Cs2AgCuBr5Cl [I4mm] | rSCAN (remark: doubtful: it includes the strain energy of another functional's geometry) | enthalpy of mixing ΔH_mix from the I4/mmm end members Cs2AgCuBr6 and Cs2AgCuCl6: 2.045 meV per atom
Li2RbSbBr6(10-10) surface [No. 148], 7.9 Å film | r2SCAN | electron affinity (EA): 4.51 eV
AuCuBa2As2 [No. 12] | GAM (remark: doubtful: it includes the strain energy of another functional's geometry) | E_f: -0.50 eV per atom
CuCa2N2 [No. 139], neutral N-on-Cu antisite, 25-atom cell, from the pure elements | r2SCAN | formation energy E_f: -0.72 eV
HfCdN2 [No. 156] | HSE06 | computed bandgap energy: 2.20 eV
Ti2TaC2Si [No. 164], neutral N at an interstitial site, 48-atom cell | WC | electronic density of states near the Fermi level (within about 0.4 eV): 0.285 states/eV per atom
2H-VS2 [P63/mmc] | vdW-DF-C09 | electronic density of states near the Fermi level (within about 0.4 eV): 0.638 states/eV per atom | spin polarization ratio near the Fermi energy: -7.96 % | maximum site-projected spin moment: 0.526 μ_B
Pb4MgSe5(100) surface [No. 12], 12.2 Å film | r2SCAN | VBM depth below vacuum: 4.55 eV
BiCoRbCl6(11-20) surface [No. 149], 10.0 Å film | r2SCAN | total magnetic moment per atom: 0.33 μB per atom
L21 SnNi2Hf | PET-OMat-S (machine-learned potential) | volume: 15.4 A^3/atom [experiment: volume = 15.19 Å³/atom (diffraction)]
Ti5Cu2Ni [I4/mmm] | r2SCAN | volume: 14.5 A^3/atom
SnPb2SSe2 [No. 8] | PBEsol | unit-cell parameter a: 7.325 Å | lattice parameter b: 4.229 Å | unit cell dimension c: 10.36 Å | density ρ: 7.480 g/cm³ | average distance from each atom to its closest neighbor: 2.966 Å | mean interatomic distance between selenium and its 6 nearest neighbouring atoms: 3.023 Å